With HSEsol, we obtain for monoclinic K₂EuGeSe₅ (P2₁/c, monoclinic) a net magnetic moment of 0.8 μB/atom. When CdSiO3 (P21/c) is measured, the formation enthalpy is -1189 kJ/mol (monoclinic, 298 K). With PET-OMat (a learned potential that was trained on PBE), at its own relaxed structure and not DFT's, we obtain for CdSiO3 (P21/c) a formation energy of -2.1 eV/atom. Experimentally, RuP4 (P-1) has a band gap of 0.64 eV (h, triclinic, powder, 400 to 550 K, thermal gap, twice the resistivity activation energy, resistivity vs temperature). Calculations on beta-RuP₄ (single point on the r2SCAN geometry) with DD-RSH-CAM with spin-orbit coupling yield a calculated least direct gap of 1.99 eV. When PdPb2 (I4/mcm) is measured, the Debye temperature is 147 K (single crystal, calorimetric, normal-state low-temperature specific heat). Calculations on tetragonal PdPb₂ (I4/mcm, tetragonal) with B3LYP yield a Debye temperature of 106 K. Experimentally, ZrSiO4 (I41/amd) has a refractive index of 2 (zircon, rounded to one decimal, opacifier crystals in glaze) and a size of the birefringence of 0.06 (zircon, single crystal, high zircon (non-metamict)). With r2SCAN, we obtain for tetragonal ZrSiO₄ (I4₁/amd, tetragonal) (geometry optimized at the r²SCAN+rVV10 level) (remark: of the electrons alone, at long wavelengths) a refractive index of 1.97 and a birefringence of 0.0493. Experiment gives CoP3 (Im-3) a bulk modulus of 152 GPa (skutterudite). Calculations on cubic CoP₃ (Im3̄, cubic) with PET-MAD, Reuss's bound at 300 K, on a structure that the potential relaxed and DFT didn't yield a bulk modulus of 127 GPa. With HSEsol, we obtain for kieserite-type FeSO₄·H₂O an isotropic shear modulus of 27.1 GPa, an isotropic Young's modulus of 69.5 GPa, an isotropic Poisson's ratio of 0.283, an elastic constant C11 of 140 GPa, an elastic constant C12 of 62.6 GPa and an elastic constant C13 of 35.6 GPa. Experiment gives MgSiP2 (I-42d) a = 5.72, c = 10.11 Å. Calculations on chalcopyrite MgSiP₂ (I4̄2d, tetragonal) with PBEsol yield a lattice constant c of 10.088 Å. With r2SCAN, we obtain for hexagonal Y₅Pb₃ (P6₃/mcm, hexagonal) a volume of 29 Å³/atom. Calculations on BaZnOS (Cmcm) with revPBE+D3 yield a formation energy of -1.8 eV/atom. As measured, Mn3B4 (Immm) has a formation enthalpy of -236.4 kJ/mol (orthorhombic, 298 K). Calculations on Mn3B4 (Immm) with BLYP yield a formation energy of -0.3 eV/atom. With CAM-B3LYP, we obtain for monoclinic KAsSe₂ (Cc, monoclinic) (geometry optimized at the r²SCAN+rVV10 level) a calculated band gap of 4.9 eV.